When a Hg_In center (site 2 of 2) in ε-InSe (1/16 substitution) is calculated with vdW-DF-C09 (remark: doubtful: it includes the strain energy of another functional's geometry), the substitutional energy is 0.87 eV.

When the FeSi-type MnSi (001) surface (6.8 Å thin film) is calculated with DFT-LDA, the E_vac − EF is 4.31 eV.

We ran DFT (PBE) on vanadium substituting for titanium in TiTaSi4 (F222) (1/6 substitution) and found that its N(E) within ~0.4 eV of EF is 0.315 states/eV per atom.

When CsCl-type BeCo is calculated with DFT-LDA, the magnetic moment is 0.11 μB per atom.

When a Br_Se center (next to 1 Hf and 2 Nb) in a sheet of HfNbSe4 (4.17% Br-doped) is calculated with DFT (PBE) (remark: doubtful: the cells may differ in a second way, such as a distortion that only some of them made, so their differences needn't come from the stated change), the N(E) within ~0.4 eV of EF is 0.327 states/eV per atom.

We ran DFT (PBE) on a neutral Na_Li center in NaLiNb2O6 (R3) (supercell size: 40 atoms, reference: pure elements) (remark: doubtful: it includes the strain energy of another functional's geometry) and found that its defect formation energy is 0.59 eV.

When the PbSnSSe (11-20) surface (R3m) (8.5 Å thin film) is calculated with DFT-LDA, the surface energy γ is 0.39 J/m2.

When a Cd_Bi center in Laves phase CsBi2 (Fd-3m) (1/16 substitution) is calculated with DFT (PBE) (remark: doubtful: the k-mesh, or the interpolation on it, may be too coarse), the substitutional energy is 0.50 eV.

We ran DFT (PBEsol) on the Ni3C (10-10) surface (R-3c) (5.2 Å thin film) and found that its surface energy γ is 2.47 J/m2.

We ran DFT-LDA on the In2CTe (11-20) surface (R3m) (5.9 Å thin film) (remark: doubtful: it includes the strain energy of another functional's geometry) and found that its surface energy γ is 0.75 J/m2.

We ran optB88-vdW on ordered ZnSe0.75Te0.25 (Amm2) and found that its electron effective mass m* is 0.07 m0.

We ran DFT (PBEsol) on the (110) surface of VFe2Co (P4/mmm) (8.1 Å film) (remark: doubtful) and found that its surface energy γ is 2.68 J/m2.

When GaAl2N3 (Cmc21) is calculated with WC, the calculated largest energy gap near the Fermi level is 3.429 eV and the calculated ε(lowest unoccupied) − ε(highest occupied) is 3.429 eV. Measurements on GaAl2N3 (alloy, P63mc) find a band gap of 4.87 eV (film, optical transmittance and reflectance).

When ordered Si0.125Ge0.875 (R3) is calculated with Tersoff (force field), the ΔE_mix vs. R-3 Ge and R-3 Si is 12.87 meV atom⁻¹.

When the ordered Hf0.5Ti0.5O2 (010) surface (P2/c) (11.2 Å thin film) is calculated with r2SCAN meta-GGA, the surface energy γ is 1.07 J/m2.

We ran GLLB-SC on an ultrathin sheet of delta-GaSe (number of layers: 3) and found that its orientationally averaged effective hole mass (harmonic average) is 3.634 m0.

We ran DFT (PBE) on ordered PtGe0.5Si0.5 (Pmn21) and found that its a is 3.664 Å, its lattice constant b is 5.799 Å, its c-axis length is 6.071 Å, its crystallographic density Dx is 12.64 g/cm^3, its avg. NN distance rNN is 2.482 Å and its smallest interatomic separation is 2.442 Å.

We ran DFT-LDA on the Heusler Co2FeGe (110) surface (Fm-3m) (6.0 Å thin film) and found that its E_vac − EF is 4.86 eV.

We ran HSE06@PBE on a (001)-cut slab of HfO2 (roughly 10 Å in thickness, outermost O sites occupied by Se) and found that its calculated energy band gap is 3.40 eV.

When cinnabar HgTe (P3121) is calculated with PBE+D4, the calculated largest energy gap near the Fermi level is 0.422 eV and the calculated ε(lowest unoccupied) − ε(highest occupied) is 0.422 eV. In experiments on HgTe (F-43m), the band gap is 0.0 eV (300 K).

We ran DFT (PBEsol) on the TiVSi4 (010) surface (Amm2) (8.7 Å thin film) and found that its E_vac − EF is 4.49 eV.

When GaAlB4N6 (P3m1) is calculated with DFT (PBE), the bulk elastic modulus is 271 GPa.

We ran HSE06 hybrid DFT on corundum-type In2O3 and found that its calculated direct gap Eg,dir is 2.735 eV. As measured, In2O3 (cubic bixbyite, Ia-3) has a band gap of 2.7 eV (single crystal, photoemission).

We ran DFT (PBE) on MgV2O6 (C2/m) and found that its a is 10.12 Å, its lattice constant b is 3.472 Å, its c-axis length is 7.092 Å, its crystallographic density Dx is 2.980 g/cm^3, its avg. NN distance rNN is 1.748 Å and its angle between the a and c axes of the conventional cell is 96.41 °.

We ran PBEsol+D3 on the ordered In0.5Ga0.5P (11-20) surface (P3m1) (6.0 Å thin film) and found that its E_vac − E_VBM is 5.51 eV.

We ran DFT (PBEsol) on Ni2InBi (Pmn21) and found that its N(E) within ~0.2 eV of EF is 0.589 states/eV per atom.

When In2Al8P5SbAs4 (Cm) is calculated with DFT (PBE), the atomic volume is 23.7 Å3/atom.

When a neutral Va_Bi center (site 1 of 2) in a sheet of GeBi2Te4 (biaxial strain ε∥ = +1%, cell size 28 atoms) is calculated with vdW-DF-C09 (remark: doubtful), the E_vac − EF is 5.42 eV.

When a (11-20) film of TiS (about 11 Å thick) is calculated with DFT-LDA, the N(E) within ~0.2 eV of EF is 0.819 states/eV per atom.

When the (101) surface of LaRu2P2 (I4/mmm) (3.8 Å film) is calculated with DFT (PBE), the E_vac − EF is 4.37 eV.

We ran vdW-DF-cx on the LiAgSe (100) surface (P21) (12.3 Å thin film) and found that its electron affinity is 3.57 eV.

When Cd3Br5Cl (Cm) is calculated with PBE+D3(BJ) (remark: doubtful), the orientationally averaged effective hole mass (harmonic average) is 1.148 m0.